Calculated properties

Formula  Symmetry  Case  Functional  Result  expt.
O3-NaScO2  R-3m  -  PET-OMAD-S (machine-learned potential)  GH 72.60 GPa; Young's modulus E in the Hill approximation 176.9 GPa; second-order elastic constant C11 268.2 GPa; second-order elastic constant C12 67.15 GPa; second-order elastic constant C13 33.89 GPa; second-order elastic constant C33 168.5 GPa  -
B2 IrAl  Pm-3m  -  DFT (PBEsol)  room-temperature resistivity 3 micro-ohm cm  -
cassiterite (SnO2)  -  (001) biaxial strain, ε = -1%  MS2  harmonic mean of the directional hole effective masses 1.415 mₑ  -
CsCl-type ScAg  -  under 10 GPa pressure  r2SCAN meta-GGA  cell volume per atom 18 Å^3/atom  ScAg (Pm-3m) at ambient pressure: volume 19.86 Å³/atom (diffraction)